DFT results

Task: estimate the LDA (VWN) result for Sr2ZrSnO6 in I4/m (remark: doubtful).
Answer: direction-averaged hole mass mh (harmonic mean) 2.546 m_e

Q: What does GW (G₀W₀@PBE) give for rhombohedral Cl₃Cs₂GeI₃ in R3m, #160 (uniaxial strain ∥ [0001]: +1.5%)?
A: The theoretical Eg (direct) is 1.470 eV.

Task: estimate the PBEsol result for rhombohedral iron cobalt sulfide FeCo₃S₈ in R-3, #148.
Answer: mean atomic volume 13.0 Å³/atom

Task: estimate the PBE result for HfWC2 in R-3m (+1.2% biaxial strain in the (11-20) plane).
Answer: average DOS within approximately ±0.2 eV of the Fermi level 0.285 states/eV per atom, ⟨vF⟩ 5.974 10⁵ m/s, strain-induced change in total energy 6.287 meV per atom and direction-averaged in-plane stress σip (positive for tension) 7.351 GPa

Q: What does PBEsol give for TiTaO4 in Cmmm (-0.5% biaxial strain in the (100) plane)?
A: The mean atomic volume is 11.0 Å³/atom.

Q: What does PBE give for Li3SrInTe4 in P-43m (remark: without LO-TO splitting)?
A: The highest optical phonon frequency at Γ is 333 cm⁻¹.

Q: What does PBE give for cubic tungsten oxide WO₃ in Pm-3m, #221 (under biaxial strain of +0.5% in the (001) plane)?
A: The mean atomic volume is 13.9 Å³/atom.
Experiment gives unstrained WO3 (P21/c) a volume of 13.22 Å³/atom (diffraction).

Task: estimate the PBE+D3(BJ) result for tetragonal Br₃Cl₃Cs₂Pb₂ in P-4m2, #115 (remark: doubtful: it includes the strain energy of another functional's geometry).
Answer: formation energy per atom -1.56 eV atom⁻¹

Q: What does rigid-ion Morse (force field) give for Ba2SnTiO6 in Pmm2 (remark: doubtful)?
A: The mean atomic volume is 13.4 Å³/atom.

Task: estimate the PBEsol result for tetragonal hafnium molybdenum titanium oxide Hf₂MoTiO₈ in P-4m2, #115.
Answer: average DOS within approximately ±0.4 eV of the Fermi level 0.213 states/eV per atom and spin polarization around the Fermi energy 47.94 %

Task: estimate the PBEsol result for rhombohedral MgS₄SeZn₄ in R3m, #160 (under biaxial strain of +2.4% in the (0001) plane).
Answer: out-of-plane strain ε⊥ for the (0001) orientation -1.568 %

Q: What does r2SCAN give for Li5In4 in P-3m1 (+1.6% uniaxial strain along [11-20])?
A: The average transverse strain is -0.300 %.

Task: estimate the TPSS result for Hf4CN3 in Cmmm (+3% biaxial strain in the (100) plane).
Answer: average DOS within approximately ±0.2 eV of the Fermi level 0.269 states/eV per atom

Q: What does PET-OMat-S (machine-learned potential) give for tetragonal Cl₆Hf₂PRb in P4/mmm, #123?
A: The lowest optical-branch frequency at the BZ center (negative for an imaginary mode) is 39.34 cm⁻¹.

Task: estimate the PBEsol result for tetragonal O₈SSc₈Te₃ in P4/mmm, #123.
Answer: mean atomic volume 15.3 Å³/atom

Task: estimate the PBE result for perovskite CdCsF₃ ([001], [110] shear strain component = +2.4%) (remark: without LO-TO splitting).
Answer: highest optical phonon frequency at Γ 337 cm⁻¹